Simulation summary

Formula  Symmetry  observed  Method  Result
CsTmZnTe₃  Cmcm  a = 4.347, b = 16.712, c = 11.516 Å (153 K, diffraction, on the paper's own axes)  PBE0  lattice constant a 4.390 Å; lattice constant b 17.192 Å; lattice constant c 11.593 Å
Nb₅Ga₃  I4/mcm  formation enthalpy = -212 kJ/mol, or -0.2747 eV/atom (powder, high-temperature direct synthesis calorimetry)  revTPSS  energy of formation -0.42 eV/atom
AuBe5-type ZrNi₅  F4̄3m  -  PBEsol  volume 12.0 Å³/atom
Bi₂ZnB₂O₇  Pba2  static permittivity = 18.3 (orthorhombic, single crystal, 298 K, component eps33, constant stress)  revPBE+D3  static permittivity 20.5
BaZnOS  Cmcm  a = 3.962, b = 12.854, c = 6.117 Å (240 K, diffraction, on the paper's own axes)  r²SCAN  lattice constant a 3.966 Å; lattice constant b 12.953 Å; lattice constant c 6.147 Å
zinc-blende HgTe  -  C44 = 20.4 GPa (single crystal, 290 K)  r²SCAN0  elastic constant C33 57.2 GPa; elastic constant C44 23.4 GPa; elastic constant C66 23.4 GPa
Ni2TiSn  Fm-3m  volume = 14.11 Å³/atom (diffraction)  revPBE  volume 14.6 Å³/atom
TaFe2  P63/mmc  -  PBE0  volume 14.1 Å³/atom